Calculated properties

Task: estimate the MACE-MPA-0 (machine-learned potential) result for CdMgZn<sub>2</sub>Te<sub>4</sub> (space group Pmm2) (+1.5% uniaxial strain along [010]).
Answer: average volume per atom 32.9 Å^3/atom

Task: estimate the DFT (PBEsol) result for In<sub>2</sub>GaAlSbAs<sub>3</sub> (space group Cm) (-1.5% uniaxial strain along [100]).
Answer: average volume per atom 26.7 Å^3/atom

Q: What does DFT (r2SCAN) give for TaTiSi<sub>2</sub> (space group Cmmm)?
A: The average volume per atom is 15.1 Å^3/atom.

Q: What does PET-OMat-S (machine-learned potential) give for Sr<sub>2</sub>PbO<sub>4</sub> (space group I4/mmm) (at 4 GPa)?
A: The average volume per atom is 16.1 Å^3/atom.
In the lab, Sr2PbO4 (Pbam) at ambient pressure shows a volume of 15.47 Å³/atom (diffraction).

Q: What does DFT (r2SCAN) give for AgY (space group Pm-3m)?
A: The average volume per atom is 23.9 Å^3/atom.
Measurements on it find a volume of 23.52 Å³/atom (diffraction).

Task: estimate the DFT (PBE) result for cubic Laves phase Au<sub>2</sub>Bi.
Answer: average volume per atom 22.0 Å^3/atom
Measurements on Au2Bi (Fd-3m) find a volume of 20.87 Å³/atom (diffraction).

Q: What does DFT (PBEsol) give for BaSrZrPbO<sub>6</sub> (space group F-43m)?
A: The average volume per atom is 14.8 Å^3/atom.

Task: estimate the GFN1-xTB (tight binding) result for rock-salt AgBr (space group Fm-3m) (+0.5% biaxial strain in the (111) plane).
Answer: average volume per atom 25.2 Å^3/atom
In the lab, unstrained AgBr (Fm-3m) shows a volume of 24.07 Å³/atom (diffraction).

Q: What does GFN1-xTB (tight binding) give for ordered Mo<sub>0.75</sub>W<sub>0.25</sub>Se<sub>2</sub> (space group Pmm2) (+0.75% biaxial strain in the (010) plane)?
A: The average volume per atom is 20.0 Å^3/atom.

Q: What does SevenNet-0 (machine-learned potential) give for Zn<sub>3</sub>GaAlO<sub>6</sub> (space group R3m) (-3% uniaxial strain along [0001])?
A: The average volume per atom is 11.1 Å^3/atom.

Task: estimate the DFT (PBEsol) result for GeSi2C2Sn (space group P3m1).
Answer: average volume per atom 15.4 Å^3/atom

Task: estimate the DFT (PBE) result for FeCu (space group I4<sub>1</sub>/amd).
Answer: average volume per atom 11.8 Å^3/atom

Task: estimate the AM05 result for MnTe (space group P6<sub>3</sub>/mmc).
Answer: average volume per atom 21.4 Å^3/atom
In experiments on MnTe (Fm-3m), the volume is 26.73 Å³/atom (diffraction).

Task: estimate the MACE-MPA-0 (machine-learned potential) result for YIn<sub>3</sub>N<sub>4</sub> (space group R-3m).
Answer: average volume per atom 13.5 Å^3/atom

Task: estimate the AM05 result for LaAgAl<sub>3</sub> (space group I4mm).
Answer: average volume per atom 20.7 Å^3/atom

Q: What does PET-MAD-S 1.6 (machine-learned potential) give for TaWMoN<sub>3</sub> (space group P3m1) (+2% biaxial strain in the (0001) plane)?
A: The average volume per atom is 10.6 Å^3/atom.